formula & symmetry & case & functional & remark & V/N [Å^3/atom] & measured \\
\hline
rhombohedral LAO & - & - & vdW-DF-cx & - & 11.0 & volume 11.05 Å³/atom (diffraction) \\
Ni4GeSi3 & Pm & -1.2% biaxial strain in the (001) plane & PET-OMat-S (machine-learned potential) & - & 12.4 & - \\
rocksalt zinc oxide & Fm-3m, no. 225 & - & DFT-PBEsol & - & 9.8 & ZnO (P63mc): volume 11.90 Å³/atom (293 K, diffraction) \\
Sn3SeTe2 & P-3m1 & - & DFT-PBEsol & - & 29.2 & - \\
lithium cobalt manganese oxide (Li$_2$CoMn$_3$O$_8$) & R-3m, no. 166 & uniaxially strained by +3% along [11-20] & DFT-PBE & - & 9.7 & - \\
wurtzite zinc sulphide & P6$_3$mc, no. 186 & (0001) biaxial strain, ε = -1% & DFT-PBE & - & 19.9 & unstrained ZnS (P63mc): volume 19.81 Å³/atom (diffraction) \\
Ga4AlP5 & R3m & - & DFT-PBE & - & 20.9 & - \\
AgCuAl intermetallic & Imm2, no. 44 & at 3 GPa & DFT-PBEsol & - & 13.8 & - \\
iridium palladium nickel germanide (IrPd$_2$NiGe$_2$) & P-4m2, no. 115 & uniaxially strained by -2.4% along [100] & DFT-PBEsol & - & 14.2 & - \\
Ta$_3$Al$_5$ intermetallic & Pmmm, no. 47 & (001) biaxial strain, ε = -2% & PET-OMat-S (machine-learned potential) & - & 16.0 & - \\
MnFeCo intermetallic & I4mm, no. 107 & - & DFT-PBE & doubtful & 10.8 & - \\
Bi$_2$Te$_2$Se & R-3m, no. 166 & - & PBE+D3(BJ) & - & 31.7 & - \\
ordered AlAs$_{0.5}$Sb$_{0.5}$ & R3m, no. 160 & at 2 GPa & PET-OMat-S (machine-learned potential) & - & 25.9 & - \\
GaAl$_2$Sb$_2$As & Imm2, no. 44 & - & DFT-PBE & - & 27.8 & - \\
LaIr$_3$ intermetallic & R-3m, no. 166 & - & PET-MAD-S 1.6 (machine-learned potential) & - & 18.7 & - \\
LaBi2Pb & P4/mmm & - & WC & - & 30.0 & - \\
Cu$_2$NF & P-4m2, no. 115 & at 15 GPa & DFT-PBEsol & - & 10.2 & - \\
SnGeSbGaTe$_5$ & P3m1, no. 156 & - & rVV10 & - & 31.1 & - \\
zirconium titanium nitride (ZrTi$_2$N$_3$) & Immm, no. 71 & (001) biaxial strain, ε = -2% & MACE-MPA-0 (machine-learned potential) & - & 10.3 & - \\
PbZnSSe & R3m, no. 160 & - & DFT-PBE & - & 29.3 & - \\
TiNb$_3$Ru$_4$ intermetallic & Cmmm, no. 65 & - & DFT-PBE & - & 15.5 & - \\
Pt$_7$PdGeSi$_7$ & Pm, no. 6 & (001) biaxial strain, ε = +2% & DFT-PBEsol & - & 15.3 & - \\
ω-tungsten diboride & - & - & DFT-PBEsol & - & 9.1 & volume 8.91 Å³/atom (diffraction) \\
lithium tantalum niobium oxide (Li$_2$TaNbO$_6$) & Pmm2, no. 25 & - & SevenNet-l3i5 (machine-learned potential) & - & 12.9 & - \\